Calculated properties

Task: estimate the HSE06 result for SiB2O5 [C2] (temperature: 300).
Answer: κ<sub>L</sub>,c (300 K, BTE, HSE06) 47.53 W/m·K

Q: What does r²SCAN give for the (1-10) surface of Ta6O [P-1]?
A: The surface formation energy is 2.37 J/m2.

Task: estimate the r²SCAN+U result for CaCo<sub>3</sub>O(PO<sub>4</sub>)<sub>3</sub> [P2<sub>1</sub>/m, #11].
Answer: G 36 GPa and Young's modulus 97 GPa

Q: What does DD-r²SCANH with spin-orbit coupling give for Cs5SnP3 [P21/c]?
A: The calculated electronic band gap is 1.94 eV.

Q: What does r²SCAN give for Sc<sub>7</sub>Ti<sub>4</sub>N<sub>12</sub> [P1, #1]?
A: The ΔE<sub>f</sub> is -1.99 eV/atom.

Task: estimate the r²SCAN result for W<sub>2</sub>N<sub>3</sub> (ditungsten trinitride) [P-62m, #189].
Answer: ΔE<sub>f</sub> -0.43 eV/atom

Q: What does r²SCAN+U give for Ni3GeO5 [P-31m]?
A: The site magnetic moment (max.) is 1.67 Bohr magnetons, the saturation magnetic polarisation J<sub>s</sub> is 0.00 T and the magnetic energy difference ΔE = E<sub>other</sub> − E<sub>FM</sub> (lowest-energy other order) is -54 meV per magnetic atom.

Task: estimate the Boltzmann equation in PET-OMat, on a structure that the potential relaxed and DFT didn't, with La's mass set to 175 result for La<sub>2</sub>Mn<sub>2</sub>O<sub>7</sub> [Fd-3m, #227] (temperature: 300, mass of: La, mass: 175.0).
Answer: relative coherence contribution to the lattice thermal conductivity at 300 K (BTE, machine-learned potential, mass of one element modified) 11.47 %, 4ph share of the total scattering rate of heat-carrying phonons at 300 K (phonon BTE with an ML potential, mass substitution on one element) 8.7 %, phonon mean free path at 50% cumulative lattice thermal conductivity at 300 K (BTE, machine-learning potential, one element's mass changed) 22.3 nm, κ<sub>lat</sub>(300 K) along the a axis from the BTE with MLIP force constants and mass substitution on one element 4.67 W/m·K, b-axis lattice thermal conductivity κ<sub>lat</sub> at 300 K with mass substitution on one element (machine-learned interatomic potential, phonon BTE) 4.67 W/m·K and lattice thermal conductivity along the c axis at 300 K (BTE, machine-learning potential) with the atomic mass of one element changed 4.67 W/m·K

Task: estimate the r²SCAN result for Cu<sub>37</sub>Ga<sub>9</sub>Si<sub>6</sub> [P3, #143].
Answer: mass density 8.14 g/cm³, signed distance to the hull of all other phases (positive above) 59 meV per atom, cohesive energy (E<sub>coh</sub>) 3.84 eV/atom and N(E<sub>F</sub>) 0.22 per eV per atom

Q: What does r²SCAN give for HfSnO<sub>4</sub> [P2/c, #13]?
A: The mass density is 8.27 g/cm³, the signed distance to the hull of all other phases (positive above) is 29 meV per atom and the cohesive energy (E<sub>coh</sub>) is 6.30 eV/atom.

Q: What does Boltzmann equation in the hybrid HSE06, with Ge's mass set to 28.1 give for MgGeN<sub>2</sub> (magnesium germanium nitride) [I-42d, #122] (temperature: 300, mass of: Ge, mass: 28.1)?
A: The off-diagonal share of the phonon thermal conductivity at 300 K in an HSE06 BTE calculation with the mass of one atomic species changed is 0.54 %, the Γ<sub>4ph</sub>/Γ<sub>total</sub> of heat-carrying modes (300 K, BTE, HSE06, modified mass for one element) is 2.2 %, the MFP above which phonons carry half of the heat at 300 K (HSE06 Boltzmann transport, mass of one element altered) is 141.2 nm, the HSE06 phonon BTE thermal conductivity in the a direction at 300 K with a modified mass for one atomic species is 84.09 W/m·K, the b-axis lattice thermal conductivity κ<sub>lat</sub> at 300 K with mass substitution on one element (HSE06, phonon BTE) is 84.09 W/m·K and the c-axis κ<sub>L</sub> at 300 K (HSE06, phonon BTE, one element's mass modified) is 86.83 W/m·K.

Q: What does HSEsol give for famatinite-type Ga<sub>0.75</sub>Al<sub>0.25</sub>As?
A: The calculated electronic band gap is 1.75 eV.
Measurements on Ga0.75Al0.25As (alloy, F-43m) find a band gap of 1.81 eV (film, 300 K, direct, reflectivity).

Task: estimate the r²SCAN result for RbPd<sub>2</sub>P<sub>2</sub> [C2/c, #15].
Answer: V/N 23.6 Å³ per atom

Q: What does r²SCAN give for Tl<sub>2</sub>Sb<sub>2</sub>O(PO<sub>4</sub>)<sub>2</sub> [Cm, #8]?
A: The mass density is 5.20 g/cm³, the signed distance to the hull of all other phases (positive above) is 35 meV per atom and the cohesive energy (E<sub>coh</sub>) is 4.57 eV/atom.

Task: estimate the r²SCAN result for SrGa<sub>2</sub>P<sub>2</sub> [R-3m, #166].
Answer: V/N 22.4 Å³ per atom

Task: estimate the r²SCAN result for a (0001)-oriented surface of rhombohedral yttrium oxyfluoride.
Answer: surface formation energy 0.52 J/m2

Task: estimate the r²SCAN with independent particles and G0W0's gap, at 589 nm result for LiLuMg<sub>18</sub>Se<sub>16</sub>S<sub>4</sub> [P4/mmm, #123].
Answer: birefringence at 589 nm (if below the direct band gap) 0.000 and n at 589 nm (for ħω < direct E<sub>g</sub>) 2.36

Task: estimate the HSE06 result for LaTa<sub>7</sub>O<sub>19</sub> (lanthanum heptatantalate) [Pm, #6].
Answer: V/N 13.5 Å³ per atom

Task: estimate the r²SCAN+U result for LiFeO2 [Pna21].
Answer: mass density 3.57 g/cm³ and signed distance to the hull of all other phases (positive above) 12 meV per atom
When LiFeO2 (cubic, Fm-3m) is measured, the density is 4.368 g/cm³ (single crystal).

Task: estimate the evGW0 from r²SCAN result for Pt<sub>2</sub>HfS<sub>6</sub> [P-31m, #162].
Answer: minimum vertical QP gap in eigenvalue-only self-consistent GW with fixed W (evGW0) 2.29 eV

Q: What does r²SCAN give for ZrNbB2S [P3m1]?
A: The magnetic moment is 0.00 μB per atom.

Task: estimate the r²SCAN+U result for copper metaborate CuB₂O₄.
Answer: V/N 8.8 Å³ per atom
When it is measured, the volume is 8.90 Å³/atom (diffraction).

Task: estimate the HSE06 result for Ca2AlTaN4 [I-4].
Answer: ΔE<sub>f</sub> -1.25 eV/atom

Q: What does r²SCAN+rVV10 give for Li<sub>3</sub>Mg<sub>2</sub>Cu<sub>3</sub>Ge<sub>2</sub>Si [Imm2, #44]?
A: The G is 46 GPa and the Young's modulus is 114 GPa.

Q: What does r²SCAN+U+rVV10 give for LiMoOF<sub>4</sub> [P4/n, #85]?
A: The calculated electronic band gap is 2.64 eV.

Q: What does r²SCAN+U give for CoBO<sub>3</sub> [R-3c, #167]?
A: The magnetic moment is 0.00 μB per atom.

Task: estimate the r²SCAN, for the best-conducting or the mean polarisation result for Hf<sub>4</sub>Ta<sub>3</sub>Mo<sub>4</sub>Os [R3m, #160] (wavelength: 633, thickness: 10) (remark: above a zero of ε1 at 0.53 eV that is too damped to count).
Answer: lowest plasmon energy for the most conductive or the average polarisation 20.47 eV

Task: estimate the r²SCAN with the coupling to phonons result for NbV<sub>2</sub>Si [P4<sub>2</sub>/mmc, #131] (spin-orbit: if heavy).
Answer: linear specific heat coefficient γ<sub>el</sub> (r2SCAN, incl. any SOC correction) 22.39 mJ/(mol K²)

Q: What does G₀W₀@r²SCAN give for Ag<sub>2</sub>HgZn<sub>2</sub> [P4/mbm, #127]?
A: The inelastic lifetime τ of 2 eV electrons in the G0W0 approximation is 19.2 fs, the λ<sub>IMFP</sub> of electrons at an energy of 2 eV (G0W0) is 21.5 nm, the λ<sub>IMFP</sub> of electrons at an energy of 5 eV (G0W0) is 4.4 nm, the G0W0 hole lifetime at 2 eV is 13.4 fs and the hole λ<sub>inel</sub> (2 eV, G₀W₀) is 14.5 nm.

Q: What does r²SCAN give for Na<sub>3</sub>IrB [P4/nmm, #129]?
A: The mass density is 3.55 g/cm³, the signed distance to the hull of all other phases (positive above) is 41 meV per atom, the cohesive energy (E<sub>coh</sub>) is 3.47 eV/atom and the N(E<sub>F</sub>) is 0.29 per eV per atom.

Task: estimate the r²SCAN+rVV10 result for Cs<sub>2</sub>Pt (cesium platinide) [P6<sub>3</sub>/mmc, #194].
Answer: ΔE<sub>f</sub> -0.09 eV/atom

Task: estimate the r²SCAN result for a (001)-oriented surface of ZrGeAs [P4/nmm, #129].
Answer: surface formation energy 0.77 J/m2